Computed values

crystal & symmetry & system & theory & remark & calculated bandgap [eV] & observed \\
\hline
LaCu4Pd & F-43m & in the LaPt4Pd lattice & HSE06 & - & 0.00 & - \\
Sc4ZrO4 & I4/m & on the lattice of Sc4ZrN4 & OFR2 & - & 0.00 & - \\
Ti4ZnPd & Cmmm & - & LDA & - & 0.00 & - \\
CuCoP & P4/nmm & - & r²SCAN+rVV10 & - & 0.00 & - \\
In2Ga3BP6 & Pmm2 & - & HSE06 & - & 1.16 & - \\
delafossite CuGaO2 & - & - & HSE06 & - & 2.43 & band gap = 2.55 eV (powder, optical absorption) \\
Zr2Al3Ge & Pmm2 & - & HSE12s & - & 0.00 & - \\
half-Heusler LiMgAs & - & - & HSE06 & - & 1.96 & - \\
Ca3Hg2P4 & C2/m & in the Ca3Zn2P4 lattice & HSE12s+SOC & - & 0.00 & - \\
Rb2AuBr & Cmcm & on the lattice of Rb2AuCl & AM05 & - & 0.58 & - \\
ordered Cd0.5Zn0.5Te & Pmc21 & - & sX-LDA & - & 1.49 & - \\
MgZnMo2N4 & P-3m1 & - & HSE06 & - & 1.39 & - \\
CsPbBr3 & R-3c & (0001) in-plane biaxial strain of -3% & GW (G0W0 from r²SCAN) & - & 3.18 & - \\
KAs4O6I & P6/mmm & - & HSE06 & - & 3.56 & - \\
Fr2MoOI5 & I4mm & - & PBEsol+SOC & not the ground state & 0.29 & - \\
Mg4Pt3AuGa2 & C2 & +2% biaxial strain in the (001) plane & HSE06 & - & 0.00 & - \\